trigonal LaO$_9$Ru$_3$Sr$_2$ [P$\bar{3}$m1] by SOGGA -> average volume per atom 12 Å3/atom
hexagonal AlPdTi [P6$_3$/mmc] by EAM (force field) -> C$_{44}$ 12.93 GPa, isotropic Poisson ratio (VRH) 0.372, longitudinal sound velocity v$_l$ (polycrystalline) 4.638 km/s, polycrystalline shear wave velocity 2.091 km/s, Debye characteristic temperature from elastic data 273.1 K
tetragonal Cs$_2$I$_4$Se [I4/mmm], -1.5% biaxial strain in the (001) plane by DFT-LDA -> average volume per atom 45 Å3/atom
orthorhombic CdMgSSe [Pmm2], -0.75% biaxial strain in the (001) plane by PET-OMAD-S (machine-learned potential) -> strain energy 0.945 meV per atom, mean in-plane stress σ$_∥$ (positive = tensile) -1.016 GPa
AlB3P3As [Pm] by r2SCAN meta-GGA -> lattice constant a 5.680 angstrom, cell length b 3.383 angstrom, cell length c 5.962 angstrom, mass density 3.294 g/cm^3, mean nearest-neighbour distance 2.038 angstrom, β (conventional cell) 90.30 deg
monoclinic Cd$_4$SSe$_2$Te [Pm] by DFT-LDA -> enthalpy of formation -0.5 eV per atom
monoclinic C$_3$Cr$_2$Ta$_2$ [C2/m], +3% biaxial strain in the (010) plane by r2SCAN meta-GGA -> lattice constant a 10.64 angstrom, cell length b 2.976 angstrom, cell length c 5.303 angstrom, mass density 10.53 g/cm^3, mean nearest-neighbour distance 2.046 angstrom, shortest Cr nearest-neighbour distance 1.970 angstrom
tetragonal CuNi$_2$Sn [I4/mmm], -1% biaxial strain in the (001) plane by r2SCAN meta-GGA -> density of states within about 0.2 eV of the Fermi energy 0.510 states/eV per atom, Fermi-surface average of v$_F$ 5.531 10⁵ m/s, strain energy 0.220 meV per atom, mean in-plane stress σ$_∥$ (positive = tensile) -0.877 GPa
Ir [R-3m] by PET-OMAD-S (machine-learned potential) -> average volume per atom 14 Å3/atom; vs observed: Ir (Fm-3m): volume = 14.15 Å³/atom (diffraction)
rhombohedral Se$_8$Te$_3$W [R$\bar{3}$m] by r2SCAN+rVV10 -> lattice constant a 7.890 angstrom, cell length c 18.15 angstrom, mass density 6.101 g/cm^3, mean nearest-neighbour distance 2.645 angstrom, shortest Te nearest-neighbour distance 2.808 angstrom, distance from tellurium to the furthest atom in its first coordination sphere 2.813 angstrom
rhombohedral FeIr$_4$ [R$\bar{3}$m] by HSE06 hybrid DFT -> average volume per atom 14 Å3/atom
trigonal Ca$_2$MgS$_3$ [P$\bar{3}$m1] by PET-MAD-S 1.6 (machine-learned potential) -> C$_{44}$ 47.33 GPa, isotropic Poisson ratio (VRH) 0.239, longitudinal sound velocity v$_l$ (polycrystalline) 6.834 km/s, polycrystalline shear wave velocity 4.004 km/s, Debye characteristic temperature from elastic data 477.4 K
orthorhombic BFe [Cmcm], +2.4% biaxial strain in the (001) plane by mBEEF -> calculated E$_{gap}$ 0.0 eV; vs observed: unstrained BFe (Pnma): band gap = 0 eV (a metal, no gap)
cubic Ag$_3$NaSe$_4$Zr [P$\bar{4}$3m] by SCAN -> harmonic average of the effective mass of holes over crystal directions 0.639 m_0
rhombohedral La$_2$RuSe [R$\bar{3}$m] by DFT (PBEsol) -> density of states within about 0.2 eV of the Fermi energy 0.470 states/eV per atom, Hill shear modulus 26.57 GPa, Young's modulus (Voigt–Reuss–Hill average) 70.96 GPa, C$_{11}$ 108.6 GPa, C$_{12}$ 47.95 GPa, C$_{13}$ 56.91 GPa
Y2Pt3Cu [R-3m] by MACE-MPA-0 (machine-learned potential) -> bulk modulus B 138 GPa